First-principles data

When monoclinic ordered In0.5Ga0.5Te0.5S0.5 in #8 (Cm ordering, 50% unlike pairs) is calculated with PET-OMat-S (machine-learned potential) (remark: doubtful: it includes the strain energy of another functional's geometry), the formation energy is -0.37 eV per atom.

When tetragonal Sr2Ir4CuSb3 in #115 is calculated with DFT-r2SCAN (remark: doubtful), the volume is 20.9 Å³ per atom.

We ran HLE17 on 2H-WTe2 (+1.5% [11-20] uniaxial strain, lateral dimensions fixed) and found that its median energy of the optical transitions is 3.090 eV.

We ran rVV10 on orthorhombic C8O4Se2 in #58 and found that its mean electron effective mass is 2.00 electron masses.

We ran r²SCAN+rVV10 on tetragonal CuMn2InTe4 in #121 (remark: doubtful: it includes the strain energy of another functional's geometry) and found that its formation energy is -0.44 eV per atom.

When cubic Rb2InBiCl6 in #225 is calculated with GW (G0W0@r²SCAN), the calculated band gap is 2.42 eV.

When Zn2SbTi3O8 in R-3m (-1% biaxial strain in the (10-10) plane) is calculated with DFT-HSE06 (remark: doubtful: the cells may differ in a second way, such as a distortion that only some of them made, so their differences needn't come from the stated change), the energy relative to the unstrained cell is -2.618 meV/atom and the mean in-plane stress, positive in tension is -1.342 GPa.

When orthorhombic ordered In0.4Al0.6P0.2As0.8 in #44 is calculated with DFT-PBEsol, the volume is 24.3 Å³ per atom.

When LaAuO2 in Pnnm (+1% biaxial strain in the (010) plane) is calculated with optB88-vdW, the volume is 17.4 Å³ per atom.

We ran DFT-r2SCAN on rhombohedral TiIn2AlO6 in #146 (-2% (0001) biaxial strain) and found that its strain normal to the (0001) plane is 2.051 %.

We ran r²SCAN-L on ZrNbC in P-3m1 (at 10 GPa) and found that its volume is 14.8 Å³ per atom.

We ran PET-OMat-S (machine-learned potential) on rhombohedral LaPdCuCd in #160 and found that its volume is 21.9 Å³ per atom.

When tetragonal TiHfCN in #123 is calculated with PET-OMAD-S (machine-learned potential) (remark: without LO-TO splitting), the highest zone-center phonon frequency is 667 cm⁻¹.

We ran PET-OMat-S (machine-learned potential) on Ti2Ag3 in Cmcm (remark: without LO-TO splitting) and found that its highest zone-center phonon frequency is 211 cm⁻¹.

We ran MS-B86bl on hexagonal Ir2Si in #189 and found that its volume is 13.8 Å³ per atom.

When gurimite (Ba3V2O8) (+2% (0001) biaxial strain) is calculated with GW (G0W0@r²SCAN), the calculated band gap is 6.22 eV. Measurements on unstrained Ba3V2O8 (R-3m) find an optical gap of 3.57 eV (powder, diffuse reflectance edge).